{"compound": "γ2-Zn13Co", "method": "rev-vdW-DF2", "volume per atom [A^3/atom]": 14.3, "observed": "volume = 14.32 Å³/atom (diffraction)"}
{"compound": "Nb2B3", "space_group": "Cmcm", "method": "rev-vdW-DF2", "volume per atom [A^3/atom]": 10.1}